DFT-PBEsol gives ZnNiTe2 [P-3m1] a computed E_gap of 0.00 eV.
DFT-PBEsol predicts that Mg2Zn3O5 [Cm] has a computed E_gap of 1.50 eV. Experimentally, Zn0.6Mg0.4O (alloy, wurtzite, P63mc) has an optical gap of 4.35 eV (film, 298 K, approximate, excitonic absorption edge, barrier layers, optical transmittance).
HSE06+D4 gives InGaAsBi [R3m] a computed E_gap of 0.00 eV.
DFT (LDA) gives the CaGa2(10-10) surface [P6_3/mmc] (11.5-Å-thick slab) a computed E_gap of 0.00 eV.
PBE0@PBE predicts that the CdHgBe2S4(11-20) surface [P3m1] (9.3-Å-thick slab) has a computed E_gap of 3.27 eV.
DFT-PBE predicts that the orthorhombic lead chloride(010) surface (9.0-Å-thick slab) has a computed E_gap of 3.53 eV. In experiments on bulk PbCl2 (orthorhombic, Pnma), the band gap is 4.88 eV (298 K).
DFT-r2SCAN gives the La3Sc(100) surface [Imm2] (7.2-Å-thick slab) a computed E_gap of 0.00 eV.
DFT-PBE gives the Nb2CO(10-10) surface [R-3m] (5.5-Å-thick slab) a computed E_gap of 0.00 eV.
HSE06@PBE gives an atomically thin sheet of WMoTe4 [Pmma] (1L) a computed E_gap of 1.50 eV.
SCAN gives an atomically thin sheet of Y3I2Cl a computed E_gap of 0.00 eV.
r2SCAN+rVV10 gives the (110) surface of L10 PdNi [P4/mmm] (11.3 Å film) a computed E_gap of 0.00 eV.
DFT-PBEsol predicts that the Mo3MnAl2(110) surface [P4mm] (8.7-Å-thick slab) (remark: doubtful) has a computed E_gap of 0.00 eV.
r2SCANh gives MnCdV2O7 [C2] (remark: not the ground state; doubtful: the result may owe much to the strain of another method's geometry) a computed E_gap of 0.93 eV.
DFT-PBE predicts that the FeCoNi2(110) surface [Pmm2] (4.1-Å-thick slab) has a computed E_gap of 0.00 eV.
DFT-PBEsol gives gallium nitride a computed E_gap of 1.90 eV. In the lab, it shows a band gap of 3.42 eV (wurtzite).
BLYP gives hafnium germanate [Cmmm] a computed E_gap of 1.61 eV.
rVV10 gives an atomically thin sheet of zinc iodide [P4_2/nmc] (3 monolayers) a computed E_gap of 2.13 eV. In the lab, bulk ZnI2 (I41/acd) shows a band gap of 4.75 eV.
revPBE predicts that CdBiO2Br [P2_1/m] has a computed E_gap of 2.55 eV. When CdBiO2Br (alloy, I4/mmm) is measured, the band gap is 2.76 eV (nanostructure, diffuse reflectance).
SCAN gives GaAl2Sb3 [P3m1] a computed E_gap of 0.58 eV.
DFT-HSE06 gives the In2AlAs2Sb(010) surface [Imm2] (8.7-Å-thick slab) a computed E_gap of 1.33 eV.
HSE06@PBE predicts that an atomically thin sheet of Sn3S4Se2 [Cm] (2 monolayers) has a computed E_gap of 1.58 eV.
rev-vdW-DF2 gives a sheet of alpha-SnO [P4/nmm] (1 layer) a computed E_gap of 3.03 eV. Experiment gives SnO (P4/nmm) an optical gap of 4.2 eV (nanostructure, 1 layer, electron energy-loss onset).
DFT-PBEsol predicts that the LuAl3(0001) surface [P6_3/mmc] (4.6-Å-thick slab) has a computed E_gap of 0.00 eV. Experimentally, bulk LuAl3 (Pm-3m) has a band gap of 0 eV (a metal, no gap).
GLLB-SC predicts that Sc4SbAs3Se8Te4 [R3m] has a computed E_gap of 0.68 eV.